NaAlSe₂ in I4/mcm, #140 | HSE06 | cell volume per atom 23.1 Å³/atom; vs experimental value: NaAlSe2 (C2/c): volume 24.88 Å³/atom (diffraction)
WCl₃ in P6₃/mcm, #193 | r2SCAN+U+rVV10 | calculated E_g^dir 3.79 eV
Sn₂P₂S₆ in P1̄, #2 | HSE06 | calculated band gap 2.70 eV
Pb₂ZrSnO₆ in R3, #146 | r2SCANh | total magnetic moment per atom 0.00 μB per atom
TlCuMnS₂ in I4̄m2, #119 | r2SCAN | calculated E_g^dir 1.53 eV
PbYF5 in P21/m | r2SCAN+rVV10 | E_form -3.67 eV/atom
Mn₄FeCo₃ in P4/nmm, #129 | r2SCAN | ρ_calc 7.68 g/cc | cohesive energy 4.18 eV/atom | N(E_F) 0.16 per eV per atom
Cs₆AuSbTe in P6̄, #174 | HSE06 | calculated band gap 1.03 eV
LiAsTeS in P1, #1 | r2SCAN+D4 | cell volume per atom 23.7 Å³/atom
Ba₂SrAu₂Pb in P3̄m1, #164 | PBE | E_form -0.65 eV/atom
scheelite-type CaWO₄ | r2SCAN | high-frequency dielectric constant ε_∞ (r2SCAN) 3.61; vs experimental value: electronic permittivity 3.5 (single crystal, along c)
Mn₅Fe₂S₈ in I4̄m2, #119 | r2SCAN | maximum local magnetic moment 4.12 μB | net magnetization 0.18 T | energy change from FM to the most stable non-FM ordering -347 meV per magnetic atom
K₃Cu₃Sb₂ in R3̄m, #166, temperature: 300, doping: 20 | scattering in proportion to the density of states in r2SCAN with spin-orbit coupling | S (n-type, 10²⁰ cm⁻³, 300 K, τ ∝ 1/DOS) -94 μV/K | thermoelectric power for 10²⁰ holes/cm³ at 300 K in the DOS scattering model 244 μV/K
Rb₂KNaS₄ in C2, #5 | G0W0@HSE06 | min. E_g^dir (G0W0, HSE06 start) 4.61 eV | G0W0 offset of the lowest direct gap above the band gap (HSE06 starting point) 0.05 eV
Sc₈Ni₂Ru₃Rh₃ in Pm3̄m, #221 | r2SCAN | E_form -0.77 eV/atom
Na₂Al₂O(BO₃)₂ in P3̄, #147 | r2SCAN+rVV10 | E_form -2.73 eV/atom
CsAlO₂ in Cmce, #64 | PBE | ρ_calc 4.09 g/cc | energy above the lowest-energy combination of other phases 8 meV/atom | cohesive energy 5.08 eV/atom
Na₂CoO₃ in C2/m, #12 | r2SCAN+U | shear modulus G 73.6 GPa | Young's modulus 182 GPa
LaSnSb₄ in P2₁/m, #11 | r2SCAN | incompressibility 44 GPa
ScPtP in P6₃mc, #186 | PBE | E_form -1.20 eV/atom
Pd₃As₅Br₂₁ in P1̄, #2 | HSE06 | calculated band gap 2.00 eV
smithsonite (ZnCO₃) | PBE | cell volume per atom 9.8 Å³/atom; vs experimental value: volume 9.39 Å³/atom (diffraction)
Cs₂TlBi in C2/c, #15 | PBE | cell volume per atom 54.1 Å³/atom
CrIr₃ in P6₃/mmc, #194 | r2SCAN | E_form -0.21 eV/atom
CuNiO(PO₄) in C2/c, #15 | r2SCAN | maximum local magnetic moment 1.61 μB | net magnetization 0.00 T | energy change from FM to the most stable non-FM ordering -33 meV per magnetic atom
LiV₈O₁₆ in P1, #1 | HSE06 | electronic band gap at the HSE06 level 1.26 eV
PaO2H in Fm-3m | r2SCAN | incompressibility 256 GPa
Cs2ReBr6 in Fm-3m | r2SCAN+rVV10 | cell volume per atom 33.4 Å³/atom
K2Mg3SiP4 in C222 | r2SCAN | cell volume per atom 24.3 Å³/atom
Zr₂Fe₃Si₄ in Cmce, #64 | r2SCAN | E_form -0.56 eV/atom
LuAuBi in Pnma | r2SCAN | E_form -0.60 eV/atom
Ag₂BaGeSe₄ in I222, #23 | r2SCAN | E_form -0.85 eV/atom